First-principles data

1. GdGaO3 in Pnma, #62: r2SCAN volume 11.2 Å³/atom
2. ScGa3 in P6_3/mmc, #194: r2SCAN density 6.16 g/cm³, energy above competing phases 48 meV/atom, cohesive energy 3.60 eV/atom, states at Fermi level 0.31 per eV per atom
3. KZnGaAs2 in P3m1: r2SCAN density 4.47 g/cm³, cohesive energy 2.70 eV/atom, states at Fermi level 0.01 per eV per atom
4. Gd2MgMnO6 in P2_1/c, #14: PBE volume 11.4 Å³/atom
5. HfNbSe4 in R3m, #160: r²SCAN+rVV10 formation energy -1.24 eV/atom
6. Lu2RuTe2 in I-42d, #122: r2SCAN formation energy -0.98 eV/atom
7. HoLuS3 in Cmcm, #63: r²SCAN+rVV10 density 6.70 g/cm³, energy above competing phases 5 meV/atom
8. orthorhombic LaTiO3: r²SCAN+U largest atomic moment 0.65 μB, magnetisation 0.00 T, lead of parallel spins over the best other order -7 meV per magnetic atom [lab value: ordered moment = 0.57 μB (orthorhombic perovskite, GdFeO3-type, for Ti, neutron powder diffraction); LaTiO3 (phase not stated): saturation moment per atom = 0.0014 μB (polycrystal, 4.2 K, weak ferromagnet, approximate value)]